Calculated properties

1. orthorhombic Ca2 Mg1 Pd2 in Immm, No. 71, +1.6% isotropic strain within the (001) plane: r²SCAN volume 23.0 Å³/atom
2. zinc-blende HgTe: SCAN volume 34.1 Å³/atom; vs observed: volume = 34.01 Å³/atom (diffraction)
3. tetradymite-type Bi$_{2}$Te$_{2}$Se: LDA volume 31.2 Å³/atom
4. trigonal Ge2 Ir2 Mg1 Y1 in P-3m1, No. 164: BLYP volume 18.8 Å³/atom
5. cubic Ag1 Sb1 Sn1 in F-43m, No. 216, +2.25% uniaxial strain parallel to [001]: r²SCAN+rVV10 volume 26.0 Å³/atom
6. rhombohedral Cd1 Pb2 S5 Sn2 in R-3m, No. 166, -0.75% isotropic strain within the (0001) plane: r²SCAN+rVV10 volume 24.0 Å³/atom
7. tetragonal Ga1 Hf1 Ta1 in P4/nmm, No. 129: SG4 volume 18.2 Å³/atom
8. CsH2N in P1: LDA volume 16.9 Å³/atom
9. orthorhombic Ca2 O4 Sn1 in Pbam, No. 55, -1.5% isotropic strain within the (001) plane: GGA-PBEsol volume 12.6 Å³/atom; vs observed: unstrained Ca2 O4 Sn1 (Pbam): volume = 13.02 Å³/atom (diffraction)
10. rhombohedral C1 S1 Ti2 in R3m, No. 160: OFR2 volume 12.3 Å³/atom; vs observed: C1 S1 Ti2 (P63/mmc): volume = 12.49 Å³/atom (diffraction)
11. Sn2SiGe2 in R3m, at 8 GPa: PET-OMat-S (machine-learned potential) volume 24.6 Å³/atom
12. monoclinic Al1 Se4 W1 in C2/m, No. 12: GGA-PBEsol volume 20.7 Å³/atom
13. CaRuAs in P-6m2: GGA-PBEsol volume 20.7 Å³/atom
14. cubic Be1 Te4 Zn3 in P-43m, No. 215, +1.5% isotropic strain within the (001) plane: TM volume 26.6 Å³/atom
15. SrZrO3 in Pnma, +1% biaxial strain in the (001) plane: rigid-ion Morse (force field) volume 14.2 Å³/atom; vs observed: unstrained SrZrO3 (Pnma): volume = 13.79 Å³/atom (diffraction)
16. cubic Ba1 Ca1 in Fd-3m, No. 227: HISS+SOC volume 54.0 Å³/atom
17. Y4P3Sb in Cmmm: r²SCAN volume 24.6 Å³/atom
18. rhombohedral Ga1 Ru1 Sr2 in R3m, No. 160, +0.75% isotropic strain within the (0001) plane: GGA-PBEsol volume 32.0 Å³/atom
19. tetragonal Au2 Br1 I1 in P-42$_{1}$m, No. 113, -0.5% uniaxial strain parallel to [110]: r²SCAN+D3(BJ) volume 29.8 Å³/atom
20. ScIr2Ga4 in R-3m: GGA-PBEsol volume 15.8 Å³/atom
21. Ba4N2HI in R-3m: HSE volume 27.8 Å³/atom
22. BaSrRhNiO6 in F-43m: GGA-PBEsol (remark: doubtful) volume 12.0 Å³/atom
23. orthorhombic Al2 B3 Ga2 P7 in Imm2, No. 44: r²SCAN volume 16.3 Å³/atom
24. Zr4InGa in I422: PET-OMAD-S (machine-learned potential) volume 21.1 Å³/atom